Calculated properties

| crystal | symmetry | system | theory | remark | result | measured |
|---|---|---|---|---|---|---|
| BaBi4Te4 | P-3m1 | - | r2SCAN+rVV10 | - | density ρ 7.49 g/cm^3; atomisation energy per atom 3.06 eV atom⁻¹; N(EF) 0.025 per eV per atom | - |
| TbTe | Fm-3m, #225 | - | DFT (r2SCAN) | - | enthalpy of formation -1.54 eV atom⁻¹ | formation enthalpy -340 kJ/mol (powder, 298 K, EMF of concentration cells) |
| CsAu | Cmcm | - | r2SCAN+rVV10 | - | enthalpy of formation -0.32 eV atom⁻¹ | - |
| SrCuScSe₃ | Cmcm, #63 | - | r2SCAN with independent particles and HSE06's gap, where absorption reaches 1 per μm | by direct transitions alone, 0.35 eV above the indirect gap | E(α = 1 μm⁻¹) 1.90 eV | - |
| KCuZnS₂ | I-4m2, #119 | - | r2SCAN+rVV10 with independent particles and HSE06's gap, at long wavelengths | - | long-wavelength birefringence in the independent-particle approximation 0.052; independent-particle refractive index in the long-wavelength limit 2.25 | - |
| KTa₂S₄ | Pmm2, #25 | - | r2SCAN+rVV10, for the best-conducting or the mean polarisation | - | energy of the first plasmon for the polarisation of highest conductivity or averaged over polarisations 1.06 eV | - |
| LiScS₂ | P-3m1, #164 | - | DFT (r2SCAN) | - | high-frequency dielectric constant 6.35 | - |
| LiBH₄ | F-43m, #216 | - | DFT (r2SCAN) | - | density ρ 0.44 g/cm^3; decomposition energy ΔEd (compound minus competing phases) 112 meV per atom; atomisation energy per atom 3.11 eV atom⁻¹ | LiBH4 (Pnma): density 0.666 g/cm³ |
| Y₅Ru₃ | P6₃/mcm, #193 | - | DFT (r2SCAN) | - | calculated electronic band gap 0.00 eV | - |
| BaB₂C₅ | C2, #5 | - | DFT-PBEsol | - | volume per atom 13.2 Å^3/atom | - |
| BaHg₂ | Imma, #74 | - | r2SCAN+rVV10 | - | hyperbolic bandwidth 0.00 eV; chroma 8; L* 79; a* (redness/greenness) 0.00; b* 8; smallest principal value of ħω_p 3.06 eV | - |
| MgCl₂ | R-3m, #166 | - | DFT-PBE | - | effective electron mass mn* in the direction of lowest mass 0.394 m_0; heaviest principal electron mass 0.562 m_0; m*_DOS,e 0.437 m_0; energy separation to the next conduction band at the CBM 1.62 eV; hole effective mass in the lightest direction 2.292 m_0; maximum eigenvalue of the hole effective-mass tensor 6.136 m_0 | - |
| LiBeF₃ | Cc, #9 | - | hybrid DFT (HSE06) | - | calculated electronic band gap 9.95 eV | - |
| AlB2-type VB₂ | P6/mmm, #191 | - | phonons alone in r2SCAN, at 300 K | - | r2SCAN electron mean free path at 300 K 9.6 nm | - |
| CaMgIn₆ | Fm-3m, #225 | - | DFT (r2SCAN) | - | spectrally averaged (700–1350 nm) volume-normalised absorption of a small nanosphere in water 1.3 μm² per μm³; spectrally averaged (400–700 nm) volume-normalised absorption of a small nanosphere in water 7.1 μm² per μm³ | - |
| HgInTeCl3 | P21/m | - | optB86b-vdW | - | net magnetization 0.00 μ_B/atom | - |
| MgIrH | P4/mmm, #123 | - | DFT (r2SCAN) | - | enthalpy of formation -0.33 eV atom⁻¹ | - |
| Li₃PdO₂F | Pmmm, #47 | temperature: 300 | Boltzmann equation in r2SCAN | - | r2SCAN BTE lattice thermal conductivity at 300 K, averaged over x, y and z 6.44 W/m-K; κ_lat along the lowest-conductivity axis (T = 300 K, r²SCAN) 4.58 W/m-K; lattice thermal conductivity anisotropy κ_max/κ_min at 300 K (r2SCAN) 2.0; average frequency-normalised phonon broadening at 300 K at the r2SCAN level 5.6 %; off-diagonal fraction κOD/κL at 300 K (BTE, r2SCAN) 7 % | - |
| LiCaCd | Cmcm | - | DFT (r2SCAN) | - | net magnetization 0.00 μ_B/atom | - |
| TiPd₃Zn₂H | P4/mmm, #123 | - | anisotropic Eliashberg theory in PBEsol | - | Tc obtained by solving the anisotropic Eliashberg equations 0.2 K | - |
| NpTc₃C | Pm-3m, #221 | - | DFT (r2SCAN) | - | energy of the lowest non-ferromagnetic order relative to the ferromagnetic state 161 meV per magnetic atom | - |
| Ba2AuH2 | I4/mmm | - | DFT (r2SCAN) | - | enthalpy of formation -0.64 eV atom⁻¹ | - |
| BaCdO₂ | Pnma, #62 | - | hybrid DFT (HSE06) | - | calculated electronic band gap 2.26 eV | - |
| AlSb | - | - | DFT (r2SCAN) | - | density ρ 4.19 g/cm^3; decomposition energy ΔEd (compound minus competing phases) -270 meV per atom; atomisation energy per atom 3.34 eV atom⁻¹ | density 4.26 g/cm³ (cubic, 298 K), cohesive energy 694 kJ/mol, or 3.6 eV per atom (zincblende, 298 K, atomization enthalpy from thermochemical data) |
| Cs₆TlPb₈ | R-3, #148 | - | r2SCAN+rVV10 | - | net magnetization 0.00 μ_B/atom | - |
| LiNbPtZn | F-43m, #216 | - | DFT (r2SCAN) | - | volume per atom 14.5 Å^3/atom | - |
| CsBiO₂ | C2/c, #15 | - | vdW-DF-cx | - | calculated electronic band gap 2.32 eV | - |
| Ba3ThB24 | Im-3m | - | DFT (r2SCAN) | - | enthalpy of formation -0.51 eV atom⁻¹ | - |
| Tl₃NbSe₄ | I-43m, #217 | - | hybrid DFT (HSE06) | - | calculated electronic band gap 2.61 eV | - |
| RbLi₃S₂ | C2/m, #12 | - | DFT (r2SCAN) | - | density ρ 2.28 g/cm^3; decomposition energy ΔEd (compound minus competing phases) 41 meV per atom; atomisation energy per atom 3.31 eV atom⁻¹ | - |
| SrPtAs | P-6m2, #187 | - | r2SCAN+rVV10 | - | volume per atom 23.3 Å^3/atom | - |
| θ-Al₂O₃ | C2/m, #12 | - | a calculation of effective masses (r2SCAN on HSE06's structure, without spin-orbit coupling) | - | average effective mass of holes 3.25 m_0; m*_DOS,e 0.40 m_0; effective electron mass mn* in the direction of lowest mass 0.39 m_0; heaviest principal electron mass 0.41 m_0; energy separation to the next conduction band at the CBM 2.78 eV; hole DOS mass 4.22 m_0 | - |